Calculated properties

Crystal & Symmetry & Case & Functional & Remark & Result & experiment \\
\hline
Er$_2$TeO$_6$ & P4$_2$/mnm & - & r²SCAN & - & crystal density 7.76 g/cm3; signed distance to the hull of all other phases (positive above) 65 meV per atom & - \\
Sc$_4$ZnS$_2$ & Cmcm & - & r²SCAN, with independent particles & - & k$_{film}$(193 nm) 1.54; index of refraction of the film at 193 nm 1.59; layer thickness d (OD = 3, λ = 193 nm) 70 nm & - \\
SrSiO$_3$ & P$\bar{1}$ & - & PBE0 & - & calculated smallest valence-to-conduction band separation at the same k-point 6.93 eV; calculated E$_g$ (with SOC) 6.93 eV; crystal density 3.81 g/cm3; signed distance to the hull of all other phases (positive above) 20 meV per atom & SrSiO3 (hexagonal SrSiO3): density 3.65 g/cm³ (single crystal) \\
Pt$_2$Au (0001) surface & P$\bar{3}$m1 & - & r²SCAN & - & surface formation energy 1.32 J m-2 & - \\
YCu$_4$P$_2$ & P4$_2$/mnm & - & phonons alone in r²SCAN, at 300 K & - & electron λ$_{mfp}$ (300 K, r2SCAN, any SOC correction applied) 11.9 nm; electron-phonon resistivity ρ$_e$-ph at T = 300 K 17.14 μΩ cm & - \\
CuAlTeSe & Cc & - & r²SCAN & - & ΔE$_f$ -0.57 eV atom⁻¹ & - \\
Y$_2$O$_2$Te & C2/c & temperature: 300 & Boltzmann equation in r²SCAN & - & Tr(κ$_L$)/3 (r2SCAN, T = 300 K) 5.2 W m⁻¹ K⁻¹; smallest eigenvalue of the κ$_L$ tensor at 300 K (r2SCAN-BTE) 2.48 W m⁻¹ K⁻¹; κ$_{ph}$ anisotropy ratio (max/min, 300 K, r2SCAN-BTE) 2.76; average relative linewidth ⟨Γ/ω⟩ at 300 K from the r2SCAN phonon Boltzmann equation 1.74 %; coherence fraction κ$_C$/(κ$_P$ + κ$_C$) at 300 K from r2SCAN BTE calculations 4.43 % & - \\
Sc$_3$SiS$_2$ & Immm & - & r²SCAN & - & ΔE$_f$ -1.70 eV atom⁻¹ & - \\
RhZn$_7$ & Fm$\bar{3}$m & - & r²SCAN & - & crystal density 8.49 g/cm3; signed distance to the hull of all other phases (positive above) 45 meV per atom; E$_{coh}$ 2.15 eV atom⁻¹; total density of states (TDOS) at E$_F$ 0.31 per eV per atom & - \\
Zr2AsTe2 & R-3m & spin-orbit: if heavy & Ziman's formula (on r²SCAN's electron-phonon coupling, with PBEsol's spin-orbit correction) & - & (1/ρ)(dρ/dT) of the phonon-limited resistivity at 300 K in r2SCAN with any SOC correction 0.356 % per K & - \\
LiMg$_6$ & R$\bar{3}$ & - & r²SCAN & - & crystal density 1.65 g/cm3; signed distance to the hull of all other phases (positive above) 17 meV per atom; E$_{coh}$ 1.70 eV atom⁻¹; total density of states (TDOS) at E$_F$ 0.36 per eV per atom & - \\
Sc$_2$ZrCo$_9$ & R$\bar{3}$m & - & r²SCAN+DMFT at 600 K with a fixed double counting, paramagnetic, with an assumed rate for phonons & with mostly assumed scattering & ρ(T = 600 K) calculated within DMFT 72 μΩ cm & - \\
ScNi$_4$Sn & F$\bar{4}$3m & - & r²SCAN & - & volume per atom 13.3 Å³ per atom & volume 13.67 Å³/atom (diffraction) \\
MgCrF$_6$ & R$\bar{3}$ & - & r²SCAN+U & - & compression modulus 28 GPa & - \\
Zr$_2$ZnN & Cmcm & - & r²SCAN, from the Fermi surface & - & mean plasma energy ħω_p 3.14 eV & - \\
ThAsTe (001) surface & P4/nmm & - & r²SCAN & - & surface formation energy 0.26 J m-2 & - \\